Gd2TaSnC2 (P63/mmc) by r2SCAN → volume 17.8 Å³ per atom
CuMn₂AlO₆ (P-1, triclinic) by r2SCAN+U → volume 10.8 Å³ per atom
Ag₇Ga₈MoTe₄S₁₂ (P1, triclinic) by r2SCANh → volume 23.5 Å³ per atom
Ag₁₅InAl₁₆Se₂₄S₈ (P1, triclinic) by r2SCANh → volume 23.9 Å³ per atom
Ta₈N₁₃ (Pmm2, orthorhombic) by r2SCAN → volume 13.0 Å³ per atom
AuRe₈Te₈Se₈Cl₃₁ (P1, triclinic) by HSE06+D3 → volume 26.3 Å³ per atom
ReOsAlSi₂ (I4mm, tetragonal) by r2SCAN → volume 13.2 Å³ per atom
Hg₂CdZnTe₄ (I-4, tetragonal) by r2SCAN+rVV10 → volume 32.9 Å³ per atom
Ca₅In₂Te₆ (R-3m, rhombohedral) by r2SCAN → volume 33.3 Å³ per atom
InS (Cm, monoclinic) by r2SCAN+rVV10 → volume 26.2 Å³ per atom [observed: InS (Pnnm): volume = 23.29 Å³/atom (diffraction)]
Zr₃PS₄ (C2/m, monoclinic) by r2SCAN → volume 22.6 Å³ per atom
Cd₂₁NiSe₂₂ (P-1, triclinic) by HSE06 → volume 23.5 Å³ per atom
LiMg₃₀IrV₁₆O₇₂ (P3, trigonal) by r2SCAN → volume 9.9 Å³ per atom
ordered Sn₀.₅Ge₀.₅F₂ (P2₁2₁2₁, orthorhombic) by r2SCAN+rVV10 → volume 16.6 Å³ per atom
Ba2Au2Ge (Immm) by r2SCAN → volume 28.4 Å³ per atom
BeGaAlGeN4 (I-4) by r2SCAN → volume 10.0 Å³ per atom
Co₁₂Ir₂₃Zn₁₃ (P3m1, trigonal) by r2SCAN → volume 13.3 Å³ per atom
MgHfO₃ (R3c, rhombohedral) by HSE06 → volume 11.4 Å³ per atom
Pb16PdZr15O48 (R3) by HSE06 → volume 14.4 Å³ per atom
ThHfO₄ (P2/c, monoclinic) by r2SCAN → volume 13.6 Å³ per atom
Rh2O3 (Ia-3) by r2SCAN → volume 10.9 Å³ per atom
GeSb₄Se₇ (C2/m, monoclinic) by vdW-DF-cx → volume 26.4 Å³ per atom
CuBi (Pmma, orthorhombic) by r2SCAN → volume 22.5 Å³ per atom
Sr₃Ge₂As₄ (P-1, triclinic) by PBEsol → volume 26.8 Å³ per atom [observed: Sr3Ge2As4 (P21/c): volume = 27.21 Å³/atom (diffraction)]